First-principles data

With MGGAC, we obtain for SrRuIrS$_6$ in P312, No. 149 an electronic density of states near the Fermi level (within about 0.2 eV) of 0.562 states/eV per atom.
Calculations on NbSe2 in R-3m with r2SCAN+D3(BJ) yield an electronic density of states near the Fermi level (within about 0.2 eV) of 0.620 states/eV per atom and an average electron speed at the Fermi level of 4.322 10⁵ m/s.
With DFT (PBEsol), we obtain for CoPdGe$_2$Si$_2$ in R$\bar{3}$m, No. 166 an electronic density of states near the Fermi level (within about 0.2 eV) of 0.265 states/eV per atom, an arithmetic mean of the Voigt and Reuss shear moduli of 32.50 GPa, an aggregate Young's modulus Y (VRH) of 90.51 GPa, a second-order elastic constant C$_{11}$ of 195.0 GPa, a second-order elastic constant C$_{12}$ of 102.1 GPa and a second-order elastic constant C$_{13}$ of 130.8 GPa.
Calculations on NbRuN$_2$ in Pmc2$_1$, No. 26 with HSE06 hybrid DFT yield an electronic density of states near the Fermi level (within about 0.2 eV) of 0.251 states/eV per atom.
Calculations on metallic lithium in Im$\bar{3}$m, No. 229 with DFT (PBEsol) yield an electronic density of states near the Fermi level (within about 0.2 eV) of 0.481 states/eV per atom, an average electron speed at the Fermi level of 8.370 10⁵ m/s, a direction-averaged Drude plasma frequency of 6.728 eV and a mean ρ$_0$ × λ over crystal directions of 9.393 10⁻¹⁶ Ω m². As measured, it has a plasma energy of 6.4 eV (Drude fit to optical data).
Calculations on Hf2ZrVN4 in P3m1 (on the lattice of Hf2ZrTaN4) with DFT (PBEsol) yield an electronic density of states near the Fermi level (within about 0.2 eV) of 0.511 states/eV per atom.
Calculations on C15 CaRh$_2$ with DFT-LDA yield an electronic density of states near the Fermi level (within about 0.2 eV) of 1.070 states/eV per atom.
Calculations on LiAl$_3$ in Cmmm, No. 65 (on the lattice of ZnAl3) with SCAN+rVV10 yield an electronic density of states near the Fermi level (within about 0.2 eV) of 0.367 states/eV per atom and an average electron speed at the Fermi level of 11.14 10⁵ m/s.
Calculations on Zr$_3$NiN in Cmcm, No. 63 with optB88-vdW yield an electronic density of states near the Fermi level (within about 0.2 eV) of 0.541 states/eV per atom.
Calculations on Nb2V3Al in R-3m (+2.4% biaxial strain in the (11-20) plane) with r2SCAN-L yield an electronic density of states near the Fermi level (within about 0.2 eV) of 1.063 states/eV per atom.
With revTPSS, we obtain for W$_3$TiC$_4$ in Cmm2, No. 35 an electronic density of states near the Fermi level (within about 0.2 eV) of 0.616 states/eV per atom.
With r2SCAN+rVV10, we obtain for RhNiCuAl3 in Amm2 an electronic density of states near the Fermi level (within about 0.2 eV) of 0.341 states/eV per atom.
Calculations on K$_3$BiSe$_4$ in Cmmm, No. 65 with HSE06 hybrid DFT (remark: doubtful) yield an electronic density of states near the Fermi level (within about 0.2 eV) of 0.340 states/eV per atom.
With DFT (PBEsol), we obtain for LuSi in Cmcm an electronic density of states near the Fermi level (within about 0.2 eV) of 0.455 states/eV per atom.
With HSE06 hybrid DFT, we obtain for HfNbO₄ in I-4m2 an electronic density of states near the Fermi level (within about 0.2 eV) of 0.414 states/eV per atom.
Calculations on SrLaGa2 in Amm2 with DFT (PBEsol) yield an electronic density of states near the Fermi level (within about 0.2 eV) of 1.008 states/eV per atom, an average electron speed at the Fermi level of 2.316 10⁵ m/s, an arithmetic mean of the Voigt and Reuss shear moduli of 21.81 GPa, an aggregate Young's modulus Y (VRH) of 55.46 GPa, a direction-averaged Drude plasma frequency of 2.474 eV and a mean ρ$_0$ × λ over crystal directions of 22.07 10⁻¹⁶ Ω m².